- Ag5 S4 Sb1 (No. 36): MACE-MPA-0 (machine-learned potential) mean atomic volume 22.6 Å³ per atom; vs lab value: volume = 20.87 Å³/atom (diffraction)
- Ti2SnSiO8 (Pmmm), at 8 GPa: vdW-DF-C09 direction-averaged hole mass mh (harmonic mean) 1.783 m₀
- ordered Ba0.5Sr0.5Hf0.5Ti0.5O3 (No. 47), (001) in-plane biaxial strain of +1%: GGA-PBE a 4.150 Å, b-axis length 5.822 Å, cell length c 5.731 Å, density 6.563 g/cm3, mean nearest-neighbor separation 2.188 Å, d_min(Hf–first shell) 2.075 Å
- Bi3 Ge1 Sb1 Te7 (No. 156), ε_[11-20] = -1.2%, uniaxial: LDA (remark: doubtful: the gap is so narrow that the bands may be inverted) me* 0.10 m₀
- ordered MgS0.5Se0.5 (No. 115): GGA-PBEsol (remark: without LO-TO splitting) highest phonon wavenumber at q = 0 (without LO–TO splitting) 326 cm^-1
- ordered Ba0.5Ca0.5Hf0.5Zr0.5O3 (No. 82): r²SCAN mean atomic volume 13.8 Å³ per atom
- ordered Sc0.5Al0.5N (No. 156): GGA-PBE mean atomic volume 12.6 Å³ per atom
- BaPb3S2Se2 (R-3m): GGA-PBEsol (remark: doubtful) direction-averaged hole mass mh (harmonic mean) 0.323 m₀
- ScMoC2 (scandium molybdenum carbide) (No. 194): GGA-PBEsol density 6.302 g/cm3, mean nearest-neighbor separation 2.186 Å, a 3.107 Å, cell length c 10.40 Å, average distance from the Mo site to its 6 nearest neighbors 2.156 Å
- GeSi11 (Pmm2): Tersoff (force field) K0 96 GPa
- HgCl (mercury chloride) (No. 141): LDA (remark: doubtful) N(E) within ~0.2 eV of EF 0.485 states/eV per atom
- intermetallic TaWCo3Cu (No. 160): r²SCAN calculated band gap Eg 0.00 eV
- ordered W0.5Mo0.5O3 (No. 123), at a pressure of 6 GPa: GGA-PBEsol mean atomic volume 13.4 Å³ per atom
- As1 B6 N5 (No. 8): rev-vdW-DF2 mean atomic volume 11.5 Å³ per atom
- ordered GaP0.5As0.25Sb0.25 (No. 111): GGA-PBEsol K0 71 GPa
- Al1 B7 N8 (No. 187), at a pressure of 3 GPa: optB88-vdW direction-averaged hole mass mh (harmonic mean) 1.361 m₀
- C1 Hf1 N1 Zr1 (No. 123): GGA-PBEsol enthalpy of formation -1.54 eV/atom
- Ti4NbN5 (R-3m), +1.5% uniaxial strain along [11-20]: PET-MAD-S 1.6 (machine-learned potential) strain energy 1.953 meV per atom, uniaxial stress σ (positive in tension) 4.361 GPa
- BaLaGaO4 (barium lanthanum gallium oxide) (No. 107): MACE-MPA-0+D3(BJ) (machine-learned potential) lowest Γ-point phonon frequency excluding acoustic modes (imaginary reported as negative) 68.61 cm^-1
- intermetallic CrFePtNi (No. 25): MACE-MPA-0 (machine-learned potential) mean atomic volume 12.9 Å³ per atom
- SnW3O8 (tin tungsten oxide) (No. 148): PW91 (remark: doubtful: it includes the strain energy of another functional's geometry) enthalpy of formation -1.75 eV/atom
- InN (indium nitride), (0001) in-plane biaxial strain of +1.5%: GFN1-xTB (tight binding) mean atomic volume 17.7 Å³ per atom; vs lab value: unstrained InN (P63mc): volume = 15.39 Å³/atom (diffraction)
- Hf3 O8 Si1 (No. 12): PET-OMAD-S (machine-learned potential) mean atomic volume 11.1 Å³ per atom
- ordered Ca0.5Sr0.5HfO3 (No. 38): MACE-MPA-0 (machine-learned potential) mean atomic volume 14.2 Å³ per atom
- quartz (SiO2) (No. 154), (0001) in-plane biaxial strain of -1%: BKS (force field) strain energy 0.756 meV per atom, average in-plane normal stress (+ tensile, − compressive) -0.969 GPa
- ordered W0.5Mo0.5S2, freestanding sheet, uniaxially strained in-plane by +0.75%, normal to a shortest lattice vector: GFN1-xTB (tight binding) direction-averaged hole mass mh (harmonic mean) 1.135 m₀, strain energy 0.494 meV per atom, uniaxial membrane stress (negative in compression) 0.684 N/m
- Cs3RbClI3 (R-3m): GGA-PBE me* 0.36 m₀
- ordered In0.2Ga0.6Al0.2P (No. 160), (0001) in-plane biaxial strain of +2.25%: r²SCAN lowest Γ-point phonon frequency excluding acoustic modes (imaginary reported as negative) 50.62 cm^-1, orientationally averaged electronic relative permittivity εr,∞ 9.216, static refractive index n(0) averaged over directions 3.036
- intermetallic CuTa (No. 221): EAM (force field) (remark: without LO-TO splitting) highest phonon wavenumber at q = 0 (without LO–TO splitting) 215 cm^-1
- intermetallic TaAgCo2 (No. 123): SevenNet-0 (machine-learned potential) (remark: without LO-TO splitting) highest phonon wavenumber at q = 0 (without LO–TO splitting) 186 cm^-1
- ordered TiSi0.625Ge0.375 (No. 10), ε_[001] = +3%, uniaxial: GGA-PBEsol mean atomic volume 14.8 Å³ per atom
- F1 Hg2 P1 (No. 160): GGA-PBEsol N(E) within ~0.2 eV of EF 0.215 states/eV per atom, average Fermi velocity 5.433 10⁵ m/s